We ran r²SCAN on Nb$_2$CuZn$_2$Al in C2/m and found that its G-modulus is 101 GPa and its elastic modulus (E) is 251 GPa. We ran r²SCAN on Co$_6$AlGe in P4/mmm and found that its G-modulus is 96 GPa and its elastic modulus (E) is 248 GPa. We ran HSE on Ba2AuI3 in P21/m and found that its calculated smallest direct gap is 2.01 eV and its calculated band gap with SOC is 1.97 eV. We ran r²SCAN on Mn$_4$Fe$_3$CuAs$_4$ in P-42m and found that its G-modulus is 49 GPa and its elastic modulus (E) is 125 GPa. We ran r²SCAN on Zr3Al2N in P4132 and found that its formation energy from the elements is -0.97 eV atom⁻¹. We ran HSE on ordered ZnI$_{1.5}$Br$_{0.5}$ in Cmc2$_1$ and found that its net magnetization is 0.00 μ_B/atom. We ran r²SCAN on Ag3Po2 in Pmma and found that its volumetric mass density is 9.38 g/cm^3, its signed distance to the hull of all other phases (positive above) is 18 meV atom⁻¹, its atomisation energy per atom is 2.58 eV atom⁻¹ and its electronic DOS g(E$_F$) is 0.40 per eV per atom. We ran HSE on Na$_3$In$_2$V$_3$O$_{12}$ in Ia-3d and found that its calculated smallest direct gap is 4.59 eV. When CsLi2Bi in P63/mmc is calculated with r2SCAN+rVV10, the elongation ratio of the Wulff shape is 1, the Wulff shape flatness is 1.22, the area-weighted mean surface energy from the Wulff construction is 0.36 J m⁻², the formation energy ΔE$_f$ for a 5 nm crystallite is -0.515 eV atom⁻¹ and the sphericity (Wulff construction) is 0.93. When Li$_2$Mg$_{22}$N$_7$F$_{25}$ in Pmm2 is calculated with r2SCAN+rVV10, the G-modulus is 82 GPa and the elastic modulus (E) is 197 GPa. When Ba4As2Se in Pnma is calculated with r²SCAN, the volumetric mass density is 4.79 g/cm^3, the signed distance to the hull of all other phases (positive above) is 65 meV atom⁻¹ and the atomisation energy per atom is 3.95 eV atom⁻¹. We ran r²SCAN on the MoFeGe (111) surface in F-43m (spin-restricted) and found that its surface formation energy is 2.52 J m⁻². We ran r2SCAN+rVV10 on Ga$_2$Te$_2$S in Cc and found that its volume is 28.4 A^3/atom. We ran r²SCAN on Li$_6$O(AsO$_4$)Cl in F-43m and found that its calculated bandgap energy is 4.76 eV. When MgNb$_4$C$_2$ in P6$_3$/mmc is calculated with r²SCAN, the net magnetization is 0.00 μ_B/atom. When half-Heusler ZrCoBi is calculated with r²SCAN, the calculated smallest direct gap is 1.88 eV. When K3LiNb4O12 in P4mm is calculated with r²SCAN, the net magnetization is 0.00 μ_B/atom. We ran r2SCANh on Cu$_{16}$Cd$_7$PdSi$_8$Te$_8$S$_{24}$ in Cm and found that its calculated bandgap energy is 0.60 eV. When the Cu$_3$Ga$_3$Te$_4$Se$_2$ (70-1) surface in C2 is calculated with r2SCAN+rVV10, the surface formation energy is 0.54 J m⁻². We ran r²SCAN on Ba$_2$Sr$_3$BiCuTi$_5$O$_{18}$ in P3 (remark: the magnetic order is undecided) and found that its maximum atomic magnetic moment μ$_{max}$ is 1.02 μB, its μ_0M_s is 0.06 T and its magnetic energy difference ΔE = E$_{other}$ − E$_{FM}$ (lowest-energy other order) is -0.1 meV per magnetic atom. When BaMg5Ge3 in Cmcm is calculated with r²SCAN, the net magnetization is 0.00 μ_B/atom. When Ca$_4$In$_7$RhO$_{16}$ in Pm is calculated with r²SCAN, the self-trapping energy of the hole polaron is 0.51 eV and the ε$_{STH}$ − ε$_{VBM}$ is 1.11 eV. When Ti3Al2Si4 in Amm2 is calculated with r²SCAN, the formation energy from the elements is -0.53 eV atom⁻¹. We ran r2SCAN+rVV10 on Cs6SnO in R3m and found that its formation energy from the elements is -0.53 eV atom⁻¹. We ran r2SCAN+U on Sr$_4$TiGeV$_2$O$_{12}$ in P4/mmm and found that its G-modulus is 116 GPa and its elastic modulus (E) is 287 GPa. When Ni$_5$Cu$_2$Zn$_6$ in I-43m is calculated with r²SCAN, the formation energy from the elements is -0.12 eV atom⁻¹. We ran r²SCAN on Ti$_4$AuB$_7$ in P-3m1 and found that its volume is 9.6 A^3/atom. When the ordered In$_{0.2}$Ga$_{0.8}$Sb (310) surface in Cmc2$_1$ is calculated with r²SCAN, the surface formation energy is 0.47 J m⁻². When B19 TiAu in Pmma is calculated with r²SCAN, the maximum atomic magnetic moment μ$_{max}$ is 0.97 μB, the μ_0M_s is 0.00 T, the absolute spin polarisation at the Fermi level is 0.00 % and the magnetic energy difference ΔE = E$_{other}$ − E$_{FM}$ (lowest-energy other order) is -10 meV per magnetic atom. Measurements on it find an ordered moment of 0.15 μB (orthorhombic Pmma, for Ti, neutron diffraction). We ran rev-vdW-DF2 on MoGeSi in P4/nmm and found that its volume is 14.4 A^3/atom. When Ga$_4$V$_7$O$_{16}$ in R-3m is calculated with r²SCAN, the volume is 12.0 A^3/atom. When CaY$_6$TcSi$_8$O$_{28}$ in P1 is calculated with r²SCAN, the formation energy from the elements is -3.28 eV atom⁻¹.